DFT results

crystal; space group; system; theory; remark; result; measured
MoSeTe; #12; -; rVV10; -; "calculated density 6.917 g/cm^3; mean nearest-neighbour (NN) spacing 2.654 Å; unit cell dimension a 15.04 Å; cell parameter along the b axis 3.444 Å; unit cell dimension c 5.960 Å; interaxial angle β in the conventional cell 109.7 degrees"; -
Mg3BN3; #123; +1.5% biaxial strain in the (100) plane, other dimensions held; GW (G0W0 from r2SCAN); -; theoretical electronic band gap 1.73 eV; -
InGa3Al2As2Sb4; #1; -1% uniaxial strain along [010]; MACE-MPA-0 (machine-learned potential); -; mean atomic volume 28.5 Å^3/atom; -
SrPtCuGa2; #129; +1% biaxial strain in the (001) plane; DFT-HSE06; -; theoretical electronic band gap 0.00 eV; -
Sc2ZrNiCu2Al3; #38; +1.5% biaxial strain in the (100) plane; DFT-HSE06; -; mean atomic volume 16.5 Å^3/atom; -
Cd2HfTiO6; #146; +1.5% uniaxial strain along [0001]; DFT-HSE06; doubtful; harmonic average of the effective mass of holes over crystal directions 1.703 m_e; -
La2AsSb; P4/mmm; -; DFT-PBEsol; -; mean atomic volume 31.1 Å^3/atom; -
BaVAs2O8; #12; at 15 GPa; DFT-PBEsol; -; "near-Fermi-level density of states (DOS, window half-width ≈ 0.4 eV) 0.204 states/eV per atom; spin polarisation in the vicinity of the Fermi level 95.20 %; largest local spin magnetic moment μ_spin 0.932 μB"; -
titanite-type CaGe2O5; #15; -1.2% biaxial strain in the (100) plane; DFT-PBEsol; -; conduction-band effective mass 0.35 m_e; -
Mg2Hg6S5Se3; #156; -1.2% biaxial strain in the (11-20) plane; DFT-r2SCAN; -; "total energy per atom referenced to zero strain 1.605 meV/atom; mean biaxial stress (tension positive) -0.797 GPa"; -
Na2SiMoN4; #82; -; vdW-DF-C09; -; conduction-band effective mass 1.40 m_e; -
ZrV2Te4; #8; -; DFT-HSE06; -; "theoretical minimum direct energy gap 0.388 eV; largest local spin magnetic moment μ_spin 2.551 μB"; -
Ti2Co4Al3; P-3m1; -; SevenNet-l3i5 (machine-learned potential); -; lowest zone-center optical phonon frequency (negative if imaginary) 87.44 cm-1; -
HfZr2S5Te; #1; -; r2SCAN+D3(BJ); -; theoretical minimum direct energy gap 1.369 eV; -
ReNb2S3Se3; P3m1; -; r2SCAN-L; -; near-Fermi-level density of states (DOS, window half-width ≈ 0.2 eV) 0.927 states/eV per atom; -
Au3Ge; #221; -; DFT-r2SCAN; -; mean atomic volume 17.8 Å^3/atom; -
Al2B6N5P3; P3m1; -; r2SCAN0; -; "absorption edge at α = 10 μm⁻¹ 5.101 eV; reflectance at 589 nm 17.77 %; refractive index at 589 nm 2.457; k at 589 nm 0.000; refractive index at 193 nm 3.091; k at 193 nm 0.525"; -
Zn5Te2SSe2; #1; P1 order with 50% unlike pairs; DFT-HSE06; -; energy relative to the P1 ordering with 67% unlike pairs 1.411 meV/atom; -
Mn2AuCuN; #123; -; PET-OMat-S (machine-learned potential); -; incompressibility 122 GPa; -
TiTaGe; #129; on the lattice of HfTaGe; DFT-r2SCAN; -; "mean nearest-neighbour (NN) spacing 2.710 Å; average Ti-site bond length (5 nearest neighbors) 2.765 Å"; -
VCrFe4Pt18; #139; -0.8% biaxial strain in the (001) plane; DFT-r2SCAN; not the ground state; net spin moment 1.00 μB/atom; -
WMo; #35; +2% biaxial strain in the (001) plane; WC; -; mean atomic volume 16.0 Å^3/atom; -
Cu2HgZrS2Te2; #5; -; DFT-r2SCAN; -; average Zr-site bond length (4 nearest neighbors) 2.608 Å; -
MnFe8Ni3; #47; at 2.5 GPa; SevenNet-l3i5 (machine-learned potential); -; mean atomic volume 11.3 Å^3/atom; -
FePt2Ga; #123; -; DFT (LDA); without LO-TO splitting; maximum zone-center phonon frequency (no LO-TO splitting) 221 cm-1; -
La5N4As; #71; -; MS-B86bl; -; near-Fermi-level density of states (DOS, window half-width ≈ 0.2 eV) 0.080 states/eV per atom; -
Mn2Pd4InAs; R-3m; -; DFT-PBEsol; -; "C13 104.1 GPa; C33 246.3 GPa; C44 23.91 GPa; largest local spin magnetic moment μ_spin 3.934 μB; VRH Poisson's ratio 0.411; polycrystalline longitudinal elastic wave velocity vl 4.375 km/s"; -
W3Au; #223; +1.6% uniaxial strain along [111]; HISS; -; theoretical electronic band gap 0.00 eV; -
InBNP; #12; -; rev-vdW-DF2; -; mean atomic volume 15.6 Å^3/atom; -
β-MgMoO4; -; +4.5% uniaxial strain along [100], other dimensions held; HSE06+BSE; -; "Eb^exc of the direct-exciton ground state 2.404 eV; lowest optically allowed excitonic transition energy 4.232 eV; refractive index n at 589 nm with electron-hole interaction 1.907"; unstrained MgMoO4 (C2/m): refractive index = 1.84 (powder, at 589 nm, greatest principal value, grain immersion in white light)
S; #63; at 1.5 GPa; vdW-DF2; -; theoretical minimum direct energy gap 1.180 eV; -
LiC2S2; #12; -; BLYP+D3; -; lowest zone-center optical phonon frequency (negative if imaginary) 62.43 cm-1; -